Relaxed structures from a DFT study of Bi on Mg's site in MgF2 (P42/mnm)

They can include metastable forms and reference structures, such as a clean host or a free molecule. Learned potentials proposed many of the starting structures, and made any amorphous part.

A periodic cell (BiF52Mg25, charge -4, net moment 1 μB), relaxed in DD-RSH-CAM with forces of up to 0.14 eV/Å left:
78
Lattice="9.2388 0 -3.0447 0 4.6194 -9.1341 4.6194 9.2388 0" pbc="T T T"
Mg 6.817 7.003 -10.597
F 10.078 8.392 -10.609
F 8.243 10.123 -10.604
Mg 11.486 11.545 -10.547
F 10.034 12.956 -10.513
F 8.253 5.969 -10.161
Mg 9.18 4.631 -9.247
Mg 4.492 4.65 -9.086
F 5.886 6.074 -9.069
F 10.611 6.145 -9.098
F 1.556 6.225 -9.144
Mg 9.167 9.27 -9.1
Mg 4.552 9.433 -9.15
F 10.58 10.653 -9.05
F 7.799 12.427 -9.097
F 3.296 7.891 -9.038
F 7.657 8.047 -9.025
F 7.775 3.219 -8.905
F 6.214 10.476 -8.723
F 5.435 3.722 -7.593
F 8.295 5.585 -7.586
Mg 6.874 6.949 -7.618
Mg 2.276 6.962 -7.603
Mg 11.506 6.957 -7.643
F 10.107 8.386 -7.614
F 12.922 10.131 -7.633
F 3.694 5.525 -7.512
F 5.464 8.303 -7.535
F 3.623 10.058 -7.489
F 8.426 10.206 -7.533
Mg 11.523 11.54 -7.509
Mg 7.034 11.587 -7.469
F 1.414 3.802 -6.976
F 10.515 6.109 -6.186
F 7.605 3.471 -6.109
Mg 9.181 4.643 -6.123
F 6.031 6.034 -6.099
F 3.193 7.838 -6.08
F 7.821 7.88 -6.139
Mg 9.218 9.27 -6.061
Mg 4.644 4.628 -6.02
Mg 4.621 9.232 -6.05
F 6.082 10.601 -5.986
F 10.541 10.715 -6.047
F 3.459 3.071 -5.924
F 8.282 1.385 -5.081
F 10.083 8.327 -4.657
F 10.035 3.729 -4.571
F 8.406 5.576 -4.638
Mg 11.432 6.85 -4.589
Mg 7.004 7.014 -4.587
F 5.544 8.322 -4.644
Mg 2.309 2.335 -4.523
Mg 6.867 2.411 -4.532
F 0.884 3.737 -4.469
F 5.478 3.743 -4.49
F 3.682 5.53 -4.547
F 8.317 10.087 -4.507
F 6.271 5.841 -3.359
F 8.11 7.687 -3.155
F 3.2 7.806 -3.212
F 1.426 1.507 -3.05
F 3.284 3.17 -3.08
F 5.976 1.449 -3.023
F 7.732 3.299 -2.995
Mg 9.153 4.637 -3.042
Bi 13.105 8.386 -3.045
Mg 9.275 9.19 -3.008
Mg 4.584 4.761 -2.933
F 10.466 6.016 -2.925
Mg 4.601 9.243 -2.881
F 6.056 8.368 -2.132
F 3.032 5.103 -1.605
F 3.733 0.943 -1.526
Mg 2.322 2.41 -1.512
F 5.408 3.665 -1.481
F 5.035 6.037 -1.503
Mg 6.777 6.808 -1.479

A periodic cell (BiF52Mg25, charge -3), relaxed in DD-RSH-CAM with forces of up to 0.15 eV/Å left:
78
Lattice="9.2388 0 -3.0447 0 4.6194 -9.1341 4.6194 9.2388 0" pbc="T T T"
Mg 6.831 6.996 -10.608
F 10.106 8.414 -10.617
F 8.265 10.125 -10.628
Mg 11.513 11.524 -10.569
F 10.095 12.98 -10.563
F 8.11 5.645 -10.39
Mg 9.215 4.626 -9.18
Mg 4.517 4.653 -9.111
F 5.881 6.113 -9.086
F 10.544 6.179 -9.135
F 1.53 6.265 -9.138
F 3.309 7.935 -9.107
F 7.753 7.905 -9.077
Mg 9.172 9.271 -9.099
Mg 4.664 9.4 -9.096
F 10.594 10.654 -9.082
F 7.805 12.432 -9.102
F 12.404 12.449 -8.954
F 6.408 10.318 -8.726
Mg 11.481 6.953 -7.654
F 5.446 3.734 -7.622
F 8.28 5.573 -7.624
Mg 6.877 6.939 -7.593
Mg 2.301 6.993 -7.622
F 10.116 8.383 -7.606
F 12.919 10.136 -7.636
F 3.695 5.541 -7.546
F 5.47 8.281 -7.533
F 3.669 10.065 -7.519
F 8.482 10.203 -7.516
Mg 11.514 11.544 -7.533
Mg 7.064 11.56 -7.468
F 1.442 3.781 -6.924
F 10.453 6.131 -6.181
F 7.609 3.461 -6.13
Mg 4.628 4.625 -6.061
Mg 9.149 4.657 -6.103
F 6.014 6.028 -6.065
F 3.19 7.841 -6.083
F 7.809 7.849 -6.098
Mg 4.622 9.229 -6.048
Mg 9.224 9.257 -6.045
F 6.083 10.585 -5.998
F 10.559 10.714 -6.042
F 3.491 3.048 -5.924
F 8.3 1.386 -5.037
F 10.074 3.78 -4.583
F 3.63 5.508 -4.608
F 8.294 5.526 -4.577
Mg 11.413 6.886 -4.638
F 5.514 8.326 -4.615
F 10.078 8.332 -4.615
Mg 2.3 2.34 -4.545
Mg 6.872 2.422 -4.549
F 0.878 3.761 -4.453
F 5.507 3.791 -4.501
Mg 6.93 6.979 -4.526
F 8.301 10.078 -4.505
F 3.183 7.785 -3.183
F 1.409 1.522 -3.074
F 3.291 3.141 -3.081
F 6.048 5.949 -3.148
F 8.063 7.661 -3.115
F 5.99 1.439 -3.031
F 7.758 3.277 -2.987
Mg 9.184 4.633 -3.034
Mg 4.52 4.693 -3.025
F 10.529 6.022 -2.991
Bi 13.235 8.385 -3.046
Mg 9.23 9.194 -3.013
Mg 4.608 9.294 -2.938
F 6.025 8.42 -2.093
F 3.174 5.23 -1.765
F 3.723 0.935 -1.528
Mg 2.301 2.391 -1.527
F 5.481 3.829 -1.507
Mg 6.795 6.849 -1.455
F 4.906 6.476 -1.006

A periodic cell (BiF52Mg25, charge +1), relaxed in DD-RSH-CAM with forces of up to 0.32 eV/Å left:
78
Lattice="9.2388 0 -3.0447 0 4.6194 -9.1341 4.6194 9.2388 0" pbc="T T T"
Mg 6.838 6.995 -10.593
F 10.15 8.307 -10.633
F 8.322 10.089 -10.639
Mg 11.449 11.456 -10.609
F 10.125 12.933 -10.637
F 8.237 5.6 -10.332
Mg 4.611 4.641 -9.126
F 10.656 6.031 -9.137
F 1.59 6.133 -9.134
F 5.962 6.076 -9.099
F 3.269 7.897 -9.134
F 7.784 7.868 -9.101
Mg 9.228 9.195 -9.106
Mg 4.628 9.296 -9.139
F 10.6 10.614 -9.099
F 5.995 10.729 -9.133
F 12.424 12.443 -9.142
F 7.78 12.497 -9.137
Mg 9.237 4.61 -8.954
F 12.954 10.168 -7.68
F 5.496 3.724 -7.622
F 3.718 5.549 -7.599
Mg 6.911 6.942 -7.583
Mg 11.54 6.931 -7.606
Mg 2.415 7.017 -7.564
F 10.134 8.317 -7.593
F 5.53 8.378 -7.628
F 8.329 10.125 -7.611
F 3.695 10.153 -7.614
Mg 6.987 11.524 -7.584
Mg 11.518 11.557 -7.614
F 8.316 5.527 -7.529
F 0.921 3.699 -7.446
F 3.233 3.212 -6.076
F 7.771 3.25 -6.099
Mg 4.612 4.639 -6.093
F 6.017 6.033 -6.078
F 10.613 5.989 -6.11
F 7.837 7.828 -6.072
F 3.236 7.871 -6.05
Mg 9.23 9.229 -6.081
Mg 4.641 9.271 -6.13
F 6.055 10.648 -6.083
F 10.58 10.676 -6.109
Mg 9.207 4.594 -6.034
F 12.863 10.221 -4.879
Mg 2.332 2.302 -4.56
Mg 6.833 2.367 -4.613
F 3.708 5.55 -4.578
Mg 11.45 6.838 -4.601
Mg 6.941 6.919 -4.57
F 5.546 8.34 -4.631
F 10.146 8.318 -4.566
F 0.896 3.685 -4.488
F 10.148 3.688 -4.549
F 5.507 3.754 -4.547
F 8.315 5.475 -4.521
F 8.363 10.145 -4.545
Mg 4.626 9.234 -3.211
F 3.246 3.25 -3.077
Mg 4.602 4.688 -3.059
Bi 9.15 0.09 -3.032
F 6.126 1.336 -3.036
F 1.441 1.404 -3.025
F 7.891 3.073 -3.034
Mg 9.227 4.563 -3.02
F 6.034 6.037 -3.045
F 10.583 5.965 -3.035
F 12.322 7.684 -3.038
F 3.202 7.818 -3.032
F 7.857 7.811 -3.044
Mg 9.245 9.216 -3.041
F 5.543 8.32 -1.673
Mg 2.422 2.397 -1.562
F 3.761 0.938 -1.542
F 5.515 3.775 -1.545
F 3.69 5.537 -1.53
Mg 6.983 6.892 -1.542

A periodic cell (BiF52Mg25, atomic moments summing to 0.7 μB), relaxed in r2SCAN:
78
Lattice="9.2388 0 -3.0447 0 4.6194 -9.1341 4.6194 9.2388 0" pbc="T T T"
F 10.152 12.935 -10.659
Mg 6.907 6.942 -10.622
F 10.171 8.357 -10.602
F 8.313 10.113 -10.644
Mg 11.471 11.454 -10.615
F 8.35 5.669 -10.253
Mg 4.637 9.284 -9.165
Mg 4.611 4.621 -9.14
F 5.972 6.041 -9.115
F 10.692 6.003 -9.123
F 1.441 6.339 -9.14
F 3.3 7.88 -9.145
F 7.777 7.903 -9.1
Mg 9.215 9.222 -9.108
F 10.585 10.627 -9.095
F 5.995 10.699 -9.142
F 7.828 12.454 -9.148
F 12.385 12.474 -9.126
Mg 9.239 4.607 -8.929
F 5.542 8.347 -7.653
F 12.954 10.183 -7.739
F 5.493 3.709 -7.626
F 3.686 5.535 -7.625
Mg 6.917 6.936 -7.605
Mg 2.382 7.015 -7.577
F 10.136 8.307 -7.612
F 3.684 10.109 -7.608
F 8.329 10.138 -7.599
Mg 6.96 11.533 -7.588
Mg 11.521 11.557 -7.609
F 8.318 5.553 -7.512
F 0.882 3.537 -7.197
Mg 4.654 9.24 -6.154
F 3.261 3.203 -6.072
F 7.758 3.295 -6.118
Mg 4.616 4.627 -6.102
F 6.011 6.017 -6.101
F 10.61 5.994 -6.127
F 7.853 7.829 -6.085
F 3.254 7.852 -6.06
Mg 9.248 9.219 -6.085
F 6.105 10.551 -6.069
F 10.603 10.643 -6.114
Mg 9.21 4.606 -6.033
F 12.982 10.309 -4.989
F 5.546 8.292 -4.675
Mg 2.342 2.289 -4.578
Mg 6.904 2.313 -4.599
F 5.534 3.708 -4.587
F 10.18 3.737 -4.578
F 3.727 5.539 -4.575
Mg 11.481 6.831 -4.609
Mg 2.313 6.923 -4.571
Mg 6.947 6.91 -4.581
F 10.177 8.312 -4.561
F 8.371 10.138 -4.561
F 8.321 5.498 -4.534
F 0.91 3.663 -4.448
Mg 4.625 9.239 -3.259
F 1.478 1.372 -3.06
F 3.277 3.22 -3.091
Mg 4.649 4.624 -3.077
F 6.086 5.944 -3.085
F 3.173 7.843 -3.062
F 7.891 7.806 -3.071
F 6.035 1.392 -3.038
F 7.868 3.148 -3.044
Mg 9.226 4.562 -3.02
F 10.563 5.966 -3.041
F 12.422 7.506 -3.046
Mg 9.252 9.225 -3.047
F 5.513 8.179 -1.932
Mg 2.391 2.391 -1.571
F 3.691 5.489 -1.584
Mg 6.956 6.906 -1.564
F 3.712 0.911 -1.527
F 5.55 3.733 -1.542
Bi 4.623 9.235 -0.003
